First-principles data

When Fr2GeP2 [Ibam] is calculated with HSE06, the a-axis length is 7.746 Å, the b-axis lattice constant is 14.62 Å and the cell length c is 6.424 Å.
When Pb7F12Cl2 [P-6] is calculated with HSE06, the a-axis length is 10.37 Å and the cell length c is 4.013 Å. Experimentally, Pb7F12Cl2 (P-6) has a = 10.267, c = 3.984 Å (diffraction).
When AgZnGaTe3 [Cm] is calculated with PBEsol, the compression modulus is 49 GPa.
When MgCdHg3Te5 [Imm2] is calculated with r²SCAN, the a-axis length is 4.645 Å, the b-axis lattice constant is 4.645 Å, the cell length c is 32.55 Å, the ρ_calc is 6.508 g/cm^3, the average nearest-neighbour interatomic distance is 2.829 Å and the shortest interatomic contact is 2.796 Å.
We ran PBEsol+DMFT on Mn2AuC [P63/mmc] and found that its highest long-lived on-site d-electron moment in the paramagnetic (PM) phase is 2.486 μB and its largest instantaneous d-electron local moment is 2.940 μB.
We ran r²SCAN on AuHg2InS4 [Pmn21] and found that its E_form is -0.34 eV atom⁻¹.
We ran r²SCAN on the (10-10) surface of Ti3ZnN [P63/mmc] (9.8 Å film) and found that its DOS within ~0.2 eV of EF is 0.783 states/eV per atom.
When Ca2RuAlO6 [Fm-3m] is calculated with r²SCAN (remark: not the ground state), the ν_VRH is 0.260, the polycrystalline P-wave velocity is 8.545 km s⁻¹, the vt (polycrystal) is 4.864 km s⁻¹ and the ΘD (elastic) is 726.8 K.
We ran AM05 on B2 NiMn and found that its DOS within ~0.4 eV of EF is 0.802 states/eV per atom, its spin polarization near EF is -41.90 % and its largest local spin magnetic moment μ_spin is 3.397 μB.
We ran rVV10 on Pt5S3Se5Te2 [P3m1] and found that its DOS within ~0.4 eV of EF is 0.306 states/eV per atom, its modulus of rigidity (Hill average) is 25.49 GPa, its VRH-averaged elastic modulus E is 65.37 GPa, its C11 is 149.9 GPa, its C12 is 51.08 GPa and its C13 is 32.25 GPa.
We ran PBEsol on the (101) surface of Rb2PdBr4Cl2 [I4/mmm] (5.9 Å film) and found that its electron affinity χ is 5.21 eV.
We ran MACE-MPA-0 (machine-learned potential) on the (100) surface of Na2TlNbO4 [I-42m] (5.9 Å film) and found that its surface formation energy is 0.39 J/m^2.